Compound  Symmetry  System  lab value  Functional  Remark  Result
Hf2Ta3VC6  P3m1  scandium substitutional on hafnium (Sc_Hf) (site 2 of 2), 1 in 8  -  r²SCAN  -  lattice constant a 3.169 Å; c lattice constant 15.41 Å; average distance from the dopant site to its 6 nearest neighbors 2.286 Å; atomic volume change ΔΩ/Ω0 -0.073 %
AuInSn  F-43m  (1 1 0)-oriented surface, 9.3 Å film  -  SCAN+rVV10  doubtful  workfunction 4.44 eV
Mn2Ge  P63/mmc  -  -  PBEsol  -  electronic density of states near the Fermi level (within about 0.4 eV) 0.961 states/eV per atom; spin polarization around the Fermi energy -11.50 %; highest spin moment of any atom 2.157 Bohr magnetons
Na4OBr2  I4/mmm  -  volume 21.77 Å³/atom (diffraction)  WC  -  mean atomic volume 21.6 Å^3/atom
Cd7SnS2Se6  P1  neutral selenium-on-sulfur antisite (Se_S) (next to 6 Cd), 32-atom cell, from the pure elements  -  LDA  doubtful: it includes the strain energy of another functional's geometry  E_f 0.17 eV
Ba4As2O  I4mm  (1 0 0)-oriented surface, 5.1 Å film  -  HSE06  doubtful: it includes the strain energy of another functional's geometry  γ_surf 0.34 J/m2
YSc3In2N6  Amm2  neutral nitrogen vacancy (V_N) (next to 2 In, 3 Sc and 1 Y), 24-atom cell  -  r²SCAN  -  average outward displacement of the defect's nearest neighbors 0.003 Å; displacement d_max of the most displaced host atom 0.203 Å
Tl2InBiBr6  R3  neutral oxygen interstitial (O_i), 30-atom cell  -  PBEsol  -  displacement d_max of the most displaced host atom 2.184 Å
CsScCdCl6  P312  -  -  PET-OMat-S (machine-learned potential)  -  enthalpy of formation -1.98 eV atom⁻¹
Ca2WSeO8  P2/c  -  -  PBEsol  -  hole conductivity effective mass (directional harmonic mean) 2.274 m_0
silver antimony telluride  P-3m1  neutral tellurium vacancy (V_Te) (next to 6 Sb), 36-atom cell, from the pure elements  -  HSE06  doubtful: it includes the strain energy of another functional's geometry  E_f -1.00 eV
arsenic pentasulfide  C2/c  -  As2S5 (amorphous): optical gap 2.2 eV (optical absorption edge)  DD-r²SCANH  -  calculated largest gap near EF 2.447 eV; calculated energy gap between occupied and unoccupied states 2.447 eV
Ga3B3NAs5  P2  neutral N interstitial, 24-atom cell, from the pure elements  -  PBEsol+D3(BJ)  doubtful: it includes the strain energy of another functional's geometry  E_f -0.10 eV
Co8Ni  I4/mmm  neutral Ni-on-Co antisite (next to 11 Co and 1 Ni), 27-atom cell  -  PBEsol  -  electronic density of states near the Fermi level (within about 0.4 eV) 1.125 states/eV per atom; spin polarization around the Fermi energy -62.41 %; net spin magnetisation per cell 40.2 Bohr magnetons; highest spin moment of any atom 1.695 Bohr magnetons
In6TeS2Se3  Cm  isolated sheet, 1 layer  -  rVV10  doubtful  ionization potential 5.86 eV
CZTS  I-42m  gold substitutional on copper (Au_Cu), 1 in 10  -  MVS  -  calculated largest gap near EF 0.864 eV; calculated energy gap between occupied and unoccupied states 0.864 eV